Simulation summary

Pr3CBr5 (P-1) / HSE06 (remark: 4f levels left out) / computed bandgap energy 0.87 eV
W2ReOsB2 (Fmm2) / r2SCAN / computed bandgap energy 0.00 eV
GeSiH2Cl6 (P3) / GW (G0W0@r2SCAN) / computed bandgap energy 8.39 eV
KLiSO4 (P63) / r2SCAN0 / computed bandgap energy 8.40 eV
HgF2 (P4/nmm) / vdW-DF-cx / computed bandgap energy 1.07 eV
YScSe3 (Pnma) / r2SCAN / computed bandgap energy 1.67 eV
chalcopyrite CuAlS2 (I-42d) / HSE06 / computed bandgap energy 3.17 eV [experiment: band gap 3.5 eV (chalcopyrite, direct)]
MgBeF4 (Cmcm) / HSE06 / computed bandgap energy 9.64 eV
Rb4CuAlTe4 (I222) / r2SCAN+rVV10 / computed bandgap energy 2.12 eV
Ra3IBr5 (Imm2) / HSE06 / computed bandgap energy 4.97 eV
LaHSe (P63/mmc) / HSE06 / computed bandgap energy 2.93 eV
Na2PtS2 (Immm) / HSE06 / computed bandgap energy 1.79 eV
chalcopyrite CdGeP2 (I-42d) / r2SCANh / computed bandgap energy 1.79 eV [experiment: band gap 1.8 eV]
Cs2Au2SnS4 (Fddd) / HSEsol / computed bandgap energy 3.06 eV
PtS (P42/mmc) / HSE06+D3 / computed bandgap energy 1.67 eV [experiment: optical gap 0.8 eV (298 K)]
Zr5Ir5Bi3Sb2 (Imm2), start: r²SCAN / GW (G0W0@r2SCAN) / computed bandgap energy 1.32 eV
Al(CO3)F (P-6) / r2SCAN / computed bandgap energy 6.65 eV
YCoH4 (Cmcm) / PBEsol / computed bandgap energy 0.00 eV
Sc6NiSi3 (P21/m) / PBE / computed bandgap energy 0.00 eV
A15 Mo3Al / r2SCAN / computed bandgap energy 0.00 eV [experiment: band gap 0 eV (a metal, no gap)]
CoVAs2O6 (P4122) / r2SCAN+U / computed bandgap energy 2.83 eV
Cs2InAlF6 (Fm-3m) / r2SCAN / computed bandgap energy 4.84 eV
BrF5 (I4) / r2SCAN / computed bandgap energy 4.30 eV
Sr2CoRuO6 (C2/m) / r2SCAN / computed bandgap energy 0.51 eV